{"compound": "CaPaF6", "space_group": "Fm-3m", "method": "HSE06", "calculated direct band gap [eV]": 3.57}
{"compound": "V₂O₅", "space_group": "C2/m", "method": "HSE06", "calculated direct band gap [eV]": 3.29, "expt.": "V2O5 (Pmmn): smallest direct gap 2.3 eV (powder, diffuse reflectance)"}
{"compound": "La2Pt2O5", "space_group": "P42/m", "method": "r2SCAN", "calculated direct band gap [eV]": 2.24}
{"compound": "Cu2V4O9", "space_group": "C2/c", "method": "r2SCAN+U", "calculated direct band gap [eV]": 0.15}